Calculated properties

crystal & symmetry & system & method & remark & volume [Å³/atom] & experiment \\
\hline
lithium thioantimonate (Li₃SbS₄) & P4̄3m, no. 215 & - & SCAN+rVV10 & - & 21.2 & - \\
SrGeF6 & Fm-3m & -2.4% biaxial strain in the (111) plane & SevenNet-0 (machine-learned potential) & - & 18.8 & - \\
Mg₂Cd₂S₃Te & R3m, no. 160 & - & AM05 & - & 26.8 & - \\
Pd₅AgSi & P4/mmm, no. 123 & - & MS-PBEl & - & 15.3 & - \\
Cd₈S₆SeTe & R3m, no. 160 & [0001] axis strained uniaxially by +1% & r²SCAN50 & - & 26.5 & - \\
La4SnSe3 & I4/mmm & +0.8% uniaxial strain along [100] & HSE06 & - & 30.3 & - \\
Ba₂TaSnO₆ & P4/mmm, no. 123 & pressure: 16 GPa & r²SCAN-L & - & 13.1 & - \\
CaHfZrIr₂ & I4̄m2, no. 119 & - & PET-OMAD-S (machine-learned potential) & - & 21.7 & - \\
Ag₂CdSe₄ & I4₁/a, no. 88 & pressure: 8 GPa & PBEsol & - & 19.7 & - \\
CsCuO₂ & Cmcm, no. 63 & - & r2SCAN & - & 21.9 & volume = 21.59 Å³/atom (diffraction) \\
In₃GaN₂SbAs & Cm, no. 8 & - & SevenNet-0 (machine-learned potential) & doubtful: it relaxed to a cell whose proportions differ from the given one's by over 8% & 21.8 & - \\
LaRu2Sb2 & I4/mmm & - & HSEsol & - & 21.1 & - \\
BaAs₂ & C2/c, no. 15 & - & PET-OMat-S (machine-learned potential) & - & 29.8 & BaAs2 (Pc): volume = 28.99 Å³/atom (diffraction) \\
stannite Ag₂ZnSiSe₄ & - & - & PET-OMat-S (machine-learned potential) & - & 24.9 & - \\
LiIrSe₂ & R3̄m, no. 166 & under biaxial strain of +1.5% in the (112̄0) plane & LDA & - & 17.9 & - \\
Y₂HfTiN₂O₄ & C2, no. 5 & - & WC & - & 12.2 & - \\
Cu2HgGeSe2Te2 & Fmm2 & -1.6% biaxial strain in the (010) plane & HSE06 & - & 25.6 & - \\
Mg₄S₂SeTe & Cm, no. 8 & - & MACE-MPA-0 (machine-learned potential) & - & 26.9 & - \\
In₇N₃As₃Sb & Imm2, no. 44 & - & r²SCAN+D3(BJ) & - & 22.6 & - \\
InScO2 & R-3m & - & LDA & - & 14.9 & - \\
tetragonal yttrium disilicide & - & [100] axis strained uniaxially by +3% & PET-OMat-S (machine-learned potential) & - & 19.4 & unstrained YSi2 (P6/mmm): volume = 17.71 Å³/atom (diffraction) \\
ZrNiCuAl & F4̄3m, no. 216 & - & LDA & - & 13.8 & - \\
NaLiAu₂Pb₂Te₄ & P2, no. 3 & - & r2SCAN & - & 31.0 & - \\
iron disilicide (FeSi₂) & P4/mmm, no. 123 & - & PET-OMat-S (machine-learned potential) & - & 12.5 & volume = 12.88 Å³/atom (diffraction) \\
K₃MgCoBiO₆ & C2, no. 5 & - & HSE06 & - & 13.6 & - \\
ZrPtSe₂Te₂ & P3m1, no. 156 & [112̄0] axis strained uniaxially by +0.75% & HSE06+D3(BJ) & - & 23.6 & - \\
Ge₉C & R3m, no. 160 & - & r2SCAN & - & 20.7 & - \\
Ti₂CSi MAX phase & - & under biaxial strain of +1.5% in the (0001) plane & PET-MAD-S 1.6 (machine-learned potential) & - & 13.1 & - \\
L12-ordered Fe₃Pt & - & - & PBEsol & - & 12.4 & volume = 12.97 Å³/atom (diffraction) \\
Nb₅In₃ & Cmmm, no. 65 & - & r2SCAN & - & 19.1 & - \\
CaCu₂GeSi & I4mm, no. 107 & - & r²SCAN+D3(BJ)-ATM & - & 16.4 & - \\
GaAlB₂P₄ & Pm, no. 6 & under biaxial strain of -2.4% in the (100) plane & PBE0 & - & 15.3 & - \\